With rev-vdW-DF2, we obtain for zircon-type erbium orthovanadate a V/N of 13 Å3/atom. Experimentally, it has a volume of 13.17 Å³/atom (diffraction).

With PBE+D3, we obtain for zircon-type lutetium phosphate a V/N of 12 Å3/atom. As measured, LuPO4 (I41/amd) has a volume of 11.40 Å³/atom (diffraction).

Calculations on pyrophanite (manganese titanate) with HSEsol yield a V/N of 11 Å3/atom. When MnTiO3 (R-3) is measured, the volume is 10.89 Å³/atom (diffraction).

With DFT-PBE, we obtain for Sr2ZnSn2OS6 (#113) a V/N of 26 Å3/atom.

Calculations on NiO (Fm-3m) with PBE+D3 (remark: D3 may have made this false) yield a V/N of 9 Å3/atom. Measurements on it find a volume of 9.12 Å³/atom (diffraction).

With DFT-PBEsol, we obtain for tantalum tetrachloride (#12) a V/N of 27 Å3/atom. Measurements on it find a volume of 24.57 Å³/atom (diffraction).

With rVV10, we obtain for B2 TiOs (Pm-3m) a V/N of 15 Å3/atom. Experiment gives TiOs (Pm-3m) a volume of 14.47 Å³/atom (diffraction).

With PBE+D3, we obtain for B1 dysprosium arsenide a V/N of 24 Å3/atom. Experiment gives DyAs (Fm-3m) a volume of 24.14 Å³/atom (diffraction).